First-principles data

r²SCAN gives omega-WB2 an atomic volume of 9.2 Å³/atom. When it is measured, the volume is 8.91 Å³/atom (diffraction). PET-MAD-S 1.6 (machine-learned potential) gives wurtzite ZnSe in P63mc (+3% biaxial strain in the (0001) plane, other dimensions held) a lowest zone-centre optic mode frequency (negative when imaginary) of 56.49 cm-1.